r²SCAN+D3(BJ) run on monoclinic ZrTa₂VS₈ (No. 10) finished: computed band gap Eg = 0.00 eV
EV93 run on FeSi-type ruthenium monosilicide (No. 198), [110] axis strained uniaxially by +0.8% finished: computed band gap Eg = 0.23 eV [experiment: unstrained RuSi (P213): band gap = 0.31 eV (activated resistivity)]